{"formula": "AgCuCdSiTe4", "sg": "I-4", "xc": "r2SCAN+rVV10", "calculated bandgap energy [eV]": 0.63}
{"formula": "Hf3Sn", "sg": "Cmcm", "xc": "r²SCAN", "calculated bandgap energy [eV]": 0.00}
{"formula": "PbCu2O2", "sg": "C2/c", "xc": "HSE", "calculated bandgap energy [eV]": 1.59, "expt.": "band gap = 1.7 eV (powder, optical measurement)"}
{"formula": "MoAl4", "sg": "Cm", "xc": "GGA-PBEsol", "calculated bandgap energy [eV]": 0.00}
{"formula": "Lu3InN2", "sg": "P63/mmc", "xc": "HSE", "calculated bandgap energy [eV]": 0.00}
{"formula": "InAl2P3", "sg": "Imm2", "xc": "DD-r2SCANH with spin-orbit coupling", "calculated bandgap energy [eV]": 2.41}
{"formula": "CaMgAl", "sg": "Imma", "xc": "r²SCAN", "calculated bandgap energy [eV]": 0.00}
{"formula": "Ba2O(SeO4)", "sg": "C2/m", "xc": "r2SCAN0", "calculated bandgap energy [eV]": 5.00}
{"formula": "wolframite-type scandium tantalate", "xc": "DD-RSH-CAM with spin-orbit coupling", "calculated bandgap energy [eV]": 6.99}
{"formula": "Zr3Pd4Ge4", "sg": "Immm", "xc": "GGA-PBEsol", "calculated bandgap energy [eV]": 0.00}
{"formula": "TiV2O7", "sg": "Pa-3", "xc": "HSE", "calculated bandgap energy [eV]": 3.49}
{"formula": "MgCd2Te3", "sg": "Imm2", "xc": "r²SCAN", "calculated bandgap energy [eV]": 1.74}